DFT results

Crystal	Symmetry	Case	Theory	Result	experimental value
LiCaPO4	P31c	-	DFT-PBEsol	lowest principal piezoelectric d coefficient (E ∥ polar axis) 0.1 pC/N; highest piezoelectric coupling k² for thickness-shear vibration 14.7 %; maximum e31,f 0.91 C m⁻²; max. harvester FoM e31,f²/ε 8.3 GPa	-
trifluorosulfonium tetrafluoroborate	I23, #197	-	r²SCAN+rVV10	mean atomic volume 24.9 Å^3/atom	(SF3)(BF4) (Pnma): volume 13.77 Å³/atom (diffraction)
Na5LiB6O12	C2, #5	-	DFT-r2SCAN	mass per unit volume 2.50 g/cm^3; energy relative to competing phases 23 meV atom⁻¹; E_coh 5.69 eV/atom	-
terbium niobate	P2/c, #13	(010) surface plane	DFT-r2SCAN	surface energy σ 0.79 J/m²	-
MgBeMn2Al4Mo3O16	P3m1, #156	(11-20) surface plane	DFT-r2SCAN	surface energy σ 1.62 J/m²	-
Zn3SeS2	Imm2, #44	-	DFT-r2SCAN	modulus of elasticity in shear 34 GPa; modulus of elasticity 88 GPa	-
Nb-Tc-Ga compound Nb3Tc4Ga2	I4/mmm, #139	spin-orbit: if heavy	DFT-r2SCAN	phonon-limited resistivity at 300 K along the most conductive direction (r2SCAN, with any spin-orbit correction) 12.16 μΩ-cm; r2SCAN electrical resistivity anisotropy ratio (max/min, including any SOC correction) 3.66; phonon-limited resistivity at 77 K from the Ziman formula (r2SCAN, including any spin-orbit correction) 1.92 μΩ-cm; (1/ρ)(dρ/dT) of the phonon-limited resistivity at 300 K in r2SCAN with any SOC correction 0.376 % per K; electron transport relaxation time τ_tr at 300 K (Drude model, r2SCAN, incl. any SOC correction) 19.7 fs; unscreened free-carrier plasma energy (r2SCAN meta-GGA, any SOC correction included) 3.94 eV	-
SrNi2Ge	P63/mmc	-	DFT-r2SCAN	modulus of elasticity in shear 36 GPa; modulus of elasticity 94 GPa	-
LiPdGe	P63/mmc	spin-orbit: if heavy	r²SCAN with the coupling to phonons	Sommerfeld coefficient γ (r2SCAN, SOC-corrected where applicable) 4.43 mJ/(mol K²)	-
gallium arsenate	Cmmm, #65	temperature: 300, grain: 20	DFT-r2SCAN	highest principal lattice thermal conductivity (LTC) at 300 K from an r2SCAN phonon BTE calculation 41.03 W m-1 K-1; mean κ_lat at 300 K with no phonon–isotope scattering (r2SCAN phonon BTE) 30.51 W m-1 K-1; r2SCAN BTE 4ph share of heat-carrying phonon scattering at T = 300 K 9.0 %; mean free path above which phonons carry half of the heat at 300 K (Boltzmann transport, r²SCAN) 47.4 nm; lattice contribution to the thermal conductivity along a at 300 K (Boltzmann transport, r2SCAN functional) 13.20 W m-1 K-1; phonon thermal conductivity along b at 300 K from r²SCAN Boltzmann transport calculations 36.38 W m-1 K-1	-
potassium gold aluminum telluride (KAuAl2Te4)	C2/c, #15	temperature: 300	Boltzmann equation in PET-MAD, on a structure that the potential relaxed and DFT didn't	coherence fraction κ_C/κ_L at 300 K (MLIP, BTE) 42.41 %; proportion of heat-carrying phonon scattering due to 4-phonon interactions at 300 K (Peierls-Boltzmann equation, machine-learning force field) 13.5 %; phonon mean free path at 50% cumulative lattice thermal conductivity at 300 K (BTE, machine-learning potential) 20.9 nm; a-axis lattice thermal conductivity at 300 K (BTE, machine-learned potential) 0.30 W m-1 K-1; κ_lat along the b axis at 300 K from the phonon Boltzmann equation with a machine-learned potential 0.28 W m-1 K-1; lattice thermal conductivity along the c axis at 300 K (BTE, MLIP) 0.24 W m-1 K-1	-
Gd-Fe-Ni compound GdFeNi4	P6/mmm, #191	(0001) surface plane	DFT-r2SCAN	surface energy σ 2.13 J/m²	-
strontium chromium rhodium oxide (SrCrRhO4)	Pnma, #62	-	DFT-r2SCAN	modulus of elasticity in shear 98 GPa; modulus of elasticity 251 GPa	-
LiCuPo	F-43m, #216	-	DFT-r2SCAN	net spin moment 0.00 Bohr magnetons per atom	-
Hf-Nb-Tc compound Hf2Nb5Tc	P4/mmm, #123	-	DFT-r2SCAN	calculated band gap 0.00 eV	-
KSbTe	P21/m, #11	-	r²SCAN+rVV10	net spin moment 0.00 Bohr magnetons per atom	-
GaAl(H2S)BrCl5·H2O	P1	gap: G0W0	the Bethe-Salpeter equation (on r²SCAN's bands, from G0W0's gap)	calculated lowest dipole-allowed excitonic transition energy (using the G_0W_0 gap) 5.42 eV	-
Y3CO	C2/m, #12	-	DFT-r2SCAN	heat of formation -1.52 eV/atom	-
zircon-type NbBO4	-	temperature: 300	Boltzmann equation in r²SCAN	average lattice thermal conductivity at 300 K from the Boltzmann transport equation with r2SCAN 38.41 W m-1 K-1; lowest directional κ_L at 300 K (r2SCAN, phonon BTE) 34.55 W m-1 K-1; max-to-min anisotropy ratio of the phonon thermal conductivity at 300 K from r²SCAN BTE calculations 1.34; r2SCAN Boltzmann-equation mean phonon linewidth relative to frequency at 300 K 0.65 %; Wigner coherence term as a fraction of the total lattice thermal conductivity at 300 K (r2SCAN, Boltzmann transport) 1.22 %	-
cesium tantalum sulfide (CsTa6S8)	P-6, #174	-	DFT-PBEsol	modulus of elasticity in shear 68 GPa; modulus of elasticity 172 GPa	-
thallium yttrium indium telluride (TlY4InTe8)	R-3m, #166	-	vdW-DF3-opt2	mass per unit volume 6.02 g/cm^3; energy relative to competing phases 97 meV atom⁻¹; N(E_F) 0.57 per eV per atom	-
BeTaBO5	P4/nmm	-	DFT-r2SCAN	mean atomic volume 10.0 Å^3/atom	-
ZnSi2PN5	P21, #4	-	DFT-r2SCAN	highest principal lattice thermal conductivity (LTC) at 300 K from an r2SCAN phonon BTE calculation 20.65 W m-1 K-1	-
Mg-Co-Al compound MgCoAl4	Pmma, #51	pair: Al Mg	PET-OMATPES, in a cluster expansion on structures that the potential relaxed and DFT didn't	order–disorder temperature T_OD from a cluster expansion (CE) of ML-potential energies 3790 K; proportion of antisites at 1000 K predicted by a cluster expansion of machine learning interatomic potential energies 0.3 %; cluster-expansion ordering energy based on a machine-learned interatomic potential 137 meV atom⁻¹	-